Simulation summary

1. tetragonal Na2OSb2Ti2 in I4/mmm: B3LYP Ti spin moment 0.75 μB
2. L12 CrPt3 in Pm-3m: BLYP ΔEf -0.26 eV/atom
3. O'3-sodium nickel oxide: r²SCAN+U shear modulus (isotropic average) 80.6 GPa, E_iso 199 GPa, Poisson's ratio of a randomly oriented polycrystal 0.237, elastic stiffness coefficient c11 215 GPa, elastic stiffness coefficient c12 74.7 GPa, elastic stiffness coefficient c13 59.9 GPa
4. chalcopyrite zinc silicon phosphide in I-42d: revPBE ΔEf -0.33 eV/atom; vs measured: formation enthalpy = -123.9 kJ/mol
5. magnesite (magnesium carbonate) in R-3c: SCAN bulk modulus B 123 GPa; vs measured: bulk modulus = 111 GPa (magnesite, single crystal, K0' = 4, high-pressure X-ray diffraction)
6. neighborite (sodium magnesium fluoride): AM05 lattice parameter along the a axis 5.540 Å, b-axis lattice constant 7.727 Å, cell parameter along the c axis 5.400 Å; vs measured: a = 5.484, b = 7.651, c = 5.345 Å (200 K, diffraction, on the paper's own axes)
7. orthorhombic Hg3K2S8Sn2 in Aea2: revPBE+D3 ΔEf -0.57 eV/atom
8. hexagonal InSc3: revPBE+D3 net spin moment 0.38 Bohr magnetons per atom; vs measured: net moment = 0.0338 μB/atom (extrapolated to 0 K, by magnetisation measurements)
9. tetragonal yttrium nickel borocarbide in I4/mmm: rVV10 ΔEf -0.49 eV/atom
10. antifluorite potassium sulfide: AM05 lattice parameter along the a axis 7.407 Å; vs measured: a = 7.391 Å (antifluorite)
11. CaTa4O11 in P6322: PBEsol static dielectric constant κ 37.6; vs measured: static permittivity = 52.3 (along c, LCR meter)
12. Ni2Si in Pnma: BEEF-vdW ΔEf -0.52 eV/atom; vs measured: formation enthalpy = -132 kJ/mol (anti-PbCl2 type, low-temperature form, 298 K)